## Cu$_{3}$AsTe$_{4}$ (Pmn2$_{1}$), (110) surface, 10.9 Å thick layer
HSE06 results
remark: doubtful: it includes the strain energy of another functional's geometry
surface energy: 0.33 J/m²

## Ca$_{2}$MgAu$_{3}$Al$_{4}$ (C222), Ga$_{\mathrm{Al}}$ (site 1 of 3), 1-in-12 replacement
PBEsol results
remark: doubtful: it relaxed to a cell whose proportions differ from the given one's by over 8%
density of states within about 0.4 eV of the Fermi level: 0.494 states/eV per atom

## La3Mn2N5 (Immm), (010) surface, 3.7 Å film
PBEsol results
remark: not the ground state
net moment: 0.52 μB per atom

## RbLiGeF$_{6}$ (P312)
LDA results
remark: doubtful
hole mass (harmonic mean over directions): 6.512 m_e

## Hf$_{4}$Ta$_{3}$C$_{7}$ (C2/m)
SCAN results
remark: doubtful: it includes the strain energy of another functional's geometry
energy of formation: -0.95 eV per atom

## CsInBiH (P3m1)
PBEsol results
shear modulus (Hill average): 11.28 GPa
Young's modulus (Hill average): 28.59 GPa
elastic constant C11: 49.58 GPa
elastic constant C12: 18.22 GPa
elastic constant C13: 11.42 GPa
elastic constant C33: 21.49 GPa

## Pb$_{4}$SnSe$_{4}$Te (Cm)
LDA results
computed smallest direct gap: 0.157 eV
observed: Pb4SnSe4Te (alloy, Fm-3m): band gap 0.14 eV (300 K, handbook value)

## WMoGe$_{2}$Si$_{2}$ (Amm2), (010) surface, 9.2 Å thick layer
N12 results
remark: doubtful
density of states within about 0.2 eV of the Fermi level: 0.498 states/eV per atom

## ZrTi3N2 (Amm2), neutral N vacancy (next to 5 Ti and 1 Zr), 24-atom cell, from the pure elements
PBEsol results
defect formation energy: 4.60 eV

## GdCo$_{4}$B (P6/mmm)
PBEsol+DMFT results
largest lasting moment of a d shell in the paramagnet: 0.975 μB
largest instantaneous moment of a d shell: 1.641 μB

## BaHfN$_{2}$ (P4/nmm), Ge$_{\mathrm{N}}$ (6-fold site), 1-in-16 replacement
PBEsol+SOC results
remark: doubtful: the moment doesn't fit the electron count, so bands are partly filled on this k-mesh
net spin moment of the cell: 0.758 μB
largest spin moment on one atom: 0.187 μB
largest orbital moment on one atom, in size: 0.017 μB

## EuTiO3Cl, (100) film, about 9 Å thick
PBEsol results
lattice constant a: 3.882 Å
lattice constant b: 10.02 Å
mean distance to the nearest neighbour: 2.063 Å
height between the outermost atoms: 8.649 Å

## Ta$_{8}$Ag (I4/mmm), (110) surface, 13.6 Å thick layer
WC results
remark: doubtful: it includes the strain energy of another functional's geometry
surface energy: 3.08 J/m²

## Sr$_{2}$CaPt$_{4}$Ga$_{3}$ (P$\bar{4}$m2), V$_{\mathrm{Sr}}^{0}$, 30-atom supercell, referenced to the pure elements
r2SCAN+SOC results
remark: doubtful: it includes the strain energy of another functional's geometry
defect formation energy: 2.84 eV

## Ta2W (I4/mmm), (001) surface, 19.5 Å film
r²SCAN results
surface energy: 2.86 J/m²

## Ta$_{3}$Ru$_{4}$Cu (Pmmm), V$_{\mathrm{Ru}}^{0}$ (next to 2 Cu, 6 Ru and 6 Ta), 32-atom supercell, referenced to the pure elements
HSE06 results
remark: doubtful: it includes the strain energy of another functional's geometry
defect formation energy: 2.69 eV

## IrCu$_{2}$Al$_{3}$ (P4/mmm), Al$_{\mathrm{Ir}}^{0}$, simulation box of 24 atoms
PBEsol results
density of states within about 0.4 eV of the Fermi level: 0.271 states/eV per atom

## CaNi$_{4}$Sn$_{2}$ (I4/mcm), (101) surface, 13.6 Å thick layer
HSE06 results
density of states within about 0.2 eV of the Fermi level: 0.378 states/eV per atom

## Ba3PtO4 (I4/mmm)
HSEsol results
computed widest gap near the Fermi level: 3.022 eV
computed gap between filled and empty levels: 3.022 eV

## Ti$_{5}$ReMo$_{2}$ (Pmm2)
r²SCAN results
bulk modulus: 158 GPa

## SrCuW2O8 (P-1)
r2SCAN+rVV10 results
largest spin moment on one atom: 0.683 μB

## Cs$_{2}$PuO$_{2}$Cl$_{4}$ (C2/m)
HSE06 results
computed band gap: 2.92 eV

## Ti$_{5}$Ta (P$\bar{6}$2m), (10$\bar{1}$0) surface, 17.4 Å thick layer
PBEsol results
density of states within about 0.2 eV of the Fermi level: 1.438 states/eV per atom

## Zr$_{3}$GeSi (C2/m), V$_{\mathrm{Zr}}^{0}$ (next to 2 Ge and 2 Si), 30-atom supercell, referenced to the pure elements
SOGGA11 results
remark: doubtful: it includes the strain energy of another functional's geometry
defect formation energy: 2.53 eV